Simulation summary

Within HSE, Ag2HgSe3SiTe (No. 8) (under biaxial strain of +1.5% in the (010) plane) is found to have a theoretical energy band gap of 0.71 eV.

BaGePt (No. 198) (under biaxial strain of -3% in the (001) plane) was studied in PET-OMat-S (machine-learned potential), where its E(ε) − E(0) equals 7.335 meV atom⁻¹ and its average in-plane normal stress (+ tensile, − compressive) equals -1.429 GPa.

Within LDA, FH11Y4 (No. 8) (using the La4H11F cell parameters) (remark: doubtful: the gap is so narrow that the bands may be crossed or inverted) is found to have a theoretical energy band gap of 0.05 eV.

Within BEEF-vdW, CoFe4Pd3 (No. 123) is found to have a net magnetization of 1.76 μ_B/atom.

C6H3Cl2NO2 (No. 11) (at a pressure of 2 GPa) was studied in PBEsol+D3, where its average electron effective mass equals 2.11 mₑ.

Sr2MnO3 (C2/c) (+2% biaxial strain in the (001) plane) was studied in r²SCAN (remark: not the ground state), where its first-shell Sr bond distance (max.) equals 2.811 Å and its strain component in the direction normal to (001) equals -1.569 %.

WSiC2 (P63mc) was studied in LDA, where its mean density of states in a window of roughly ±0.2 eV centred on E_F equals 0.457 states/eV per atom.

Within AM05, CsGaCl3 (Pm-3m) is found to have a mean density of states in a window of roughly ±0.2 eV centred on E_F of 0.179 states/eV per atom.

Within optB88-vdW, ClCs2F5NaV (No. 107) is found to have a net magnetization of 0.20 μ_B/atom.

Within GGA-PBEsol, NbPt6W (No. 123) is found to have a heat of formation of -0.28 eV per atom.

AlInPd2Ta2 (No. 115) was studied in MS1, where its heat of formation equals -0.24 eV per atom.

Within r²SCAN, Al2Co3Ti2 (No. 160) (remark: doubtful: two programs disagree under PBEsol) is found to have a spin polarization ratio near the Fermi energy of -8.20 %.

Within r²SCAN, Ba2PdS (No. 166) (remark: doubtful) is found to have a hole effective mass (harmonic mean over directions) of 0.477 mₑ.

Within r2SCANh, BrI3Sn (No. 31) is found to have a theoretical minimum direct energy gap of 2.857 eV.

Within TASK, BiNbO4 (bismuth orthoniobate) (No. 36) (-2% [010] uniaxial strain) is found to have a theoretical minimum direct energy gap of 3.591 eV. Experimentally, BiNbO4 (P-1) has an optical gap of 3.36 eV (at an unstated temperature, by diffuse reflectance, on a polycrystal).

Within GGA-PBEsol, Al2MgO6Ti (No. 164) is found to have a heat of formation of -2.91 eV per atom.